First-principles data

1. RbLaAsCl (R3m), +1% biaxial strain in the (0001) plane: DFT (PBEsol) energy relative to the unstrained cell 1.148 meV/atom, mean in-plane stress, positive in tension 0.597 GPa
2. tetragonal Eu2STe (P4/mmm, tetragonal), uniaxial [001] strain of +2%, laterally clamped: DFT (PBEsol) largest spin moment on one atom 7.053 μB
3. rhombohedral AlGa2InO6 (R3, rhombohedral), -3% equibiaxial strain in (0001): HSE06@PBE calculated smallest direct gap 4.771 eV
4. rhombohedral Ga4InP2Sb3 (R3m, rhombohedral), +1.5% equibiaxial strain in (0001): PBE+D3(BJ) density of states within about 0.2 eV of the Fermi level 0.035 states/eV per atom
5. trigonal InY2N3 (P-3m1, trigonal): PET-MAD-S 1.6 (machine-learned potential) (remark: without LO-TO splitting) highest zone-center phonon frequency 575 cm⁻¹
6. tetragonal Ca2Li2AsSb (P4mm, tetragonal): DFT (PBE) density 2.692 g/cm³, mean distance to the nearest neighbour 2.684 Å, lattice constant a 5.864 Å, lattice constant c 5.216 Å, mean distance from the Li site to its first shell of neighbours 3.015 Å
7. monoclinic SnGa4O8 (C2/m, monoclinic): MACE-MPA-0 (machine-learned potential) lowest optical phonon at the zone centre (negative if imaginary) 95.30 cm⁻¹
8. monoclinic Ru2Sr3S7 (C2/m, monoclinic), under 1 GPa: PET-MAD-S 1.6 (machine-learned potential) volume 22 Å³ per atom
9. cubic LiLa (Pm-3m, cubic): vdW-DF-C09 volume 28 Å³ per atom
10. α-Sn: DFT (PBEsol) density of states within about 0.2 eV of the Fermi level 0.065 states/eV per atom, shear modulus (Hill average) 22.18 GPa, Young's modulus (Hill average) 56.65 GPa, elastic constant C11 63.19 GPa, elastic constant C12 32.00 GPa, elastic constant C44 28.08 GPa [experiment: C11 69 GPa (gray tin, 300 K), C12 29.3 GPa (inelastic neutron scattering), C44 36.2 GPa (semiconducting form); Sn (tetragonal, I41/amd): shear modulus 18.4 GPa; Sn (β, I41/amd): Young's modulus 49.9 GPa (293 K)]
11. orthorhombic CsGeI2Br (Pmmm, orthorhombic), +1% equibiaxial strain in (001): DFT (PBEsol) (remark: doubtful) mean electron effective mass 0.20 electron masses
12. Cd2SeTe (P3m1), +3% biaxial strain in the (0001) plane, other dimensions held: PBE+D3 energy relative to the unstrained cell 14.93 meV/atom, mean in-plane stress, positive in tension 2.564 GPa
13. hexagonal GaInS2 (P-6m2, hexagonal): PBE+D3(BJ) elastic constant C13 12.18 GPa, elastic constant C33 38.16 GPa, elastic constant C44 10.51 GPa
14. orthorhombic CdSnSbBi (Pmm2, orthorhombic): r2SCAN meta-GGA density of states within about 0.2 eV of the Fermi level 0.436 states/eV per atom, mean Fermi velocity 7.075 10⁵ m/s
15. tetragonal CuMg4O5 (I4/m, tetragonal): r2SCAN meta-GGA density of states at the Fermi level 0.435 states/eV per atom, largest spin moment on one atom 0.651 μB
16. Al2Si2O7 (C2/c): DFT (PBEsol) formation energy -3.0 eV per atom [experiment: Al2Si2O7 (metakaolinite): formation enthalpy -3341 kJ/mol (298 K)]
17. rhombohedral PbAgAuCo (R-3m, rhombohedral), under 5 GPa: DFT (PBE) lattice constant a 4.620 Å, lattice constant c 22.80 Å, density 13.50 g/cm³, mean distance to the nearest neighbour 2.765 Å, mean distance from the Co site to its 8 nearest neighbours 2.797 Å
18. tetragonal SrNa2SiS4 (I-4, tetragonal): DFT (PBEsol) volume 25 Å³ per atom
19. cubic AlB3N4 (P-43m, cubic), under uniaxial strain of +3% in the [111] direction: DFT (PBE) energy relative to the unstrained cell 11.86 meV/atom, uniaxial stress, positive in tension 17.56 GPa
20. Hg2Cd4Se3Te3 (P3m1): PET-MAD-S 1.6 (machine-learned potential) lowest optical phonon at the zone centre (negative if imaginary) 15.66 cm⁻¹
21. orthorhombic CoMnB (Fmmm, orthorhombic): DFT-LDA (remark: doubtful: it includes the strain energy of another functional's geometry) formation energy -0.4 eV per atom
22. Mg3Zn4S3Se4 (Imm2): vdW-DF-cx volume 23 Å³ per atom
23. fluorite-type NiSi2, strained +1.5% in shear between [001] and [110]: SevenNet-l3i5 (machine-learned potential) energy relative to the unstrained cell 0.217 meV/atom, shear stress 0.348 GPa
24. tetragonal NbSiAs (P4/nmm, tetragonal): PET-OMAD-S (machine-learned potential) formation energy -0.7 eV per atom